DFT results

Compound, Space group, Case, Functional, Remark, Result, measured
IrPt2Zn, No. 123, -, GGA-PBEsol, -, "elastic modulus C13 214.9 GPa; elastic modulus C33 363.4 GPa; elastic modulus C44 130.9 GPa; ħω_p (directional average) 6.319 eV; Drude plasma frequency for light polarized in the basal plane 6.307 eV; ħω_p,c 6.342 eV", -
Ta2Rh3Au, Pm, -, GGA-PBEsol, -, density of electronic states g(E) within roughly 0.4 eV on either side of the Fermi level 0.654 states/eV per atom; maximum phonon frequency at Γ (simulation cell) 237.7 cm^-1; ΔH_mix relative to TaRh2 (Cmcm) and TaAu2 (Cmcm) -11.27 meV/atom, -
Sn2GePb9, No. 156, -, AM05, -, density of electronic states g(E) within roughly 0.4 eV on either side of the Fermi level 0.355 states/eV per atom, -
MgLaNO, No. 26, -, HSE, -, calculated minimum direct energy gap 2.189 eV, -
Al2Se3, No. 109, -, rMS-RPBEl, -, calculated E_g 3.15 eV, Al2Se3 (α): band gap 3.1 eV
MgYIr2In2, No. 164, -, HSE, without LO-TO splitting, top zone-centre optical mode 257 cm^-1, -
MnNiPdO6, No. 149, -, HISS, -, magnetization M 0.33 μ_B/atom, -
YInN2, No. 141, -, HSE, -, calculated minimum direct energy gap 2.393 eV, -
ZrRu6Si4, P-6m2, -, r²SCAN, -, ΔE_f -0.60 eV per atom, -
Sc3Bi2Se, No. 71, -, HSE, without LO-TO splitting, top zone-centre optical mode 226 cm^-1, -
ordered Cd0.4Zn0.6Se0.6Te0.4, No. 160, under biaxial strain of -0.5% in the (11-20) plane, HSE, -, calculated minimum direct energy gap 0.927 eV; strain energy per atom 0.386 meV/atom; average in-plane stress (tensile positive) -0.453 GPa, -
orthorhombic tridymite (SiO2), No. 20, +1.6% uniaxial strain parallel to [100], SCAN+rVV10, -, volume per atom 14.7 Å^3/atom, unstrained SiO2 (C2221): volume 15.08 Å³/atom (diffraction)